{"formula": "Rb2NbVO6", "sg": "C2/m", "xc": "GGA-PBEsol", "average volume per atom [A^3/atom]": 17.0}
{"formula": "NbVO5", "sg": "Cc", "xc": "r²SCAN", "average volume per atom [A^3/atom]": 14.4}
{"formula": "SrSn3F8", "sg": "P4mm", "xc": "r2SCAN+rVV10", "average volume per atom [A^3/atom]": 15.2}
{"formula": "LuNbFeRu", "sg": "F-43m", "xc": "r²SCAN", "average volume per atom [A^3/atom]": 16.4}
{"formula": "Sc(ClO2)3", "sg": "R32", "xc": "r²SCAN", "average volume per atom [A^3/atom]": 22.1}
{"formula": "Hf2Ge2SbTe", "sg": "P4mm", "xc": "r²SCAN", "average volume per atom [A^3/atom]": 21.0}
{"formula": "LiMgPdSn", "sg": "F-43m", "xc": "GGA-PBEsol", "average volume per atom [A^3/atom]": 16.6, "lab value": "volume 16.54 Å³/atom (diffraction)"}
{"formula": "CoPtCu2Au7O2", "sg": "P3m1", "xc": "r2SCAN+rVV10", "average volume per atom [A^3/atom]": 14.4}